Calculated properties

Within Meep, on r²SCAN+rVV10 with the gap of HSE06, hexagonal HgSe2W (P-6m2) is found to have a contrast of the mask's dense lines of 94.7 % and a mask's difference in best focus between two pitches of 7.2 nm.

Within r²SCAN+rVV10, cubic NiSeSn (P213) is found to have a formation energy of -0.38 eV/atom.

rhombohedral P2SrTh (R-3m) was studied in r²SCAN+rVV10, where its formation energy equals -1.62 eV/atom.

monoclinic AlCrH2O4 (Pm) was studied in r²SCAN+U, for one domain at 0 K, where its size of the longitudinal piezoelectric coefficient d along c equals 2.1 pC/N.

Within DD-r²SCANH with spin-orbit coupling, orthorhombic MgO4W (Cmmm) is found to have a theoretical band gap of 3.46 eV. In the lab, MgO4W (P2/c) shows an optical gap of 4.17 eV (at an unstated temperature, by ultraviolet–visible spectroscopy, on a sample made by solid-state reaction).

Within r²SCAN+rVV10, Ga2SnS3 (P3m1) is found to have a volume of 24.1 Å³/atom.

Within r²SCAN+rVV10, ZnGa2SiN4 (I-42m) is found to have a net magnetic moment of 0.00 μB/atom.

Within the bands' velocities (r²SCAN, with PBEsol's spin-orbit correction), CdI2-type Te2Ti is found to have a plasma energy in r2SCAN, with any correction for spin-orbit coupling of 2.25 eV.

A (111) slab of purple gold (Al2Au) was studied in r²SCAN, where its surface energy equals 1.21 J/m2.

Within r²SCAN, orthorhombic LiO3 (Imm2) is found to have a theoretical band gap of 1.50 eV.

tetragonal Cu2GaLi3MgSi (P-4m2) was studied in r²SCAN, where its volume equals 13.3 Å³/atom.

tetragonal AsLi4Pd3 (I4/mmm) was studied in r²SCAN, where its volume equals 13.8 Å³/atom.

Within r²SCAN+rVV10, orthorhombic AgKS (Cmcm) is found to have a bulk modulus of 21 GPa.

orthorhombic Be2MgPt (Cmcm) was studied in PBEsol, where its net magnetic moment equals 0.00 μB/atom.

Within r²SCAN, hexagonal KS3W3 (P63/m) is found to have a density of 7.51 g/cm³, an energy above competing phases of 55 meV/atom and a cohesive energy of 5.52 eV/atom.

monoclinic Rb2SiSnTe4 (P21/c) was studied in HSE06, where its theoretical band gap equals 1.84 eV.